Q: What does SOGGA give for TaNi2In (Fm-3m, cubic)?
A: The lowest q = 0 optical phonon frequency ν_opt (minus sign if imaginary) is 144.9 cm^-1.

Q: What does SevenNet-0 (machine-learned potential) give for KRbAl2S4 (Pm, monoclinic)?
A: The ΔH_f is -1.29 eV atom⁻¹.

Q: What does DFT (PBEsol) give for ordered Mg0.5Cd0.5O (C2/c, monoclinic)?
A: The ⟨d_NN⟩ (Cd site, 2-fold coordination) is 2.123 Å.

Task: estimate the HSE06+D3 result for Hf2PtS6 (P-3m1, trigonal) (-1% uniaxial strain along [11-20]).
Answer: computed band-gap energy 1.51 eV

Task: estimate the hybrid DFT (HSE06) result for CsYBiH (P3m1).
Answer: mean atomic volume 38.9 A^3/atom

Task: estimate the PET-OMat-S (machine-learned potential) result for CaZn3Al (I4mm, tetragonal).
Answer: elastic modulus C44 17.15 GPa, Poisson's ratio (Voigt–Reuss–Hill average) 0.348, aggregate compressional wave velocity V_P 4.165 km/s, polycrystalline transverse sound velocity 2.011 km/s and Debye temperature from elastic constants 249.1 K

Q: What does DFT (PBEsol) give for Cu2CdZnO4 (I-42m, tetragonal) (remark: without LO-TO splitting)?
A: The maximum zone-center phonon frequency (no LO-TO splitting) is 554 cm^-1.

Q: What does G0W0+BSE give for NaSc2NbO6 (R3, rhombohedral)?
A: The binding energy E_bind of the lowest momentum-direct exciton is 1.148 eV, the excitation energy of the lowest-lying bright excitonic state is 5.207 eV and the refractive index n at 589 nm with electron-hole interaction is 2.094.

Task: estimate the MACE-MPA-0 (machine-learned potential) result for In2SeBr3Cl (Fmm2, orthorhombic).
Answer: ΔH_f -0.61 eV atom⁻¹

Q: What does rVV10 give for α-arsenic(III) telluride (C2/m, monoclinic)?
A: The computed band-gap energy is 0.30 eV.
Experiment gives it a band gap of 1.0 eV (298 K).

Task: estimate the hybrid DFT (HSE06) result for ordered Sn0.375Si0.625 (I-42m, tetragonal).
Answer: ΔH_f 0.13 eV atom⁻¹

Task: estimate the hybrid DFT (HSE06) result for BeInAlTeSe3 (P1, triclinic) (at 6 GPa).
Answer: computed E_g (direct) 2.403 eV

Task: estimate the PET-OMAD-S (machine-learned potential) result for Hg2Zn3S2Te3 (R3m, rhombohedral) (remark: without LO-TO splitting).
Answer: maximum zone-center phonon frequency (no LO-TO splitting) 306 cm^-1

Task: estimate the DFT (PBEsol) result for TaNbCo2Si2 (P-4m2, tetragonal) (+1.5% biaxial strain in the (001) plane).
Answer: lowest q = 0 optical phonon frequency ν_opt (minus sign if imaginary) 146.2 cm^-1

Task: estimate the DFT (r2SCAN) result for Ga7As4Sb3 (R3m, rhombohedral).
Answer: mean atomic volume 25.3 A^3/atom

Task: estimate the r2SCAN+SOC result for Li2Ga (Cmcm, orthorhombic).
Answer: mean atomic volume 15.2 A^3/atom
When it is measured, the volume is 15.83 Å³/atom (diffraction).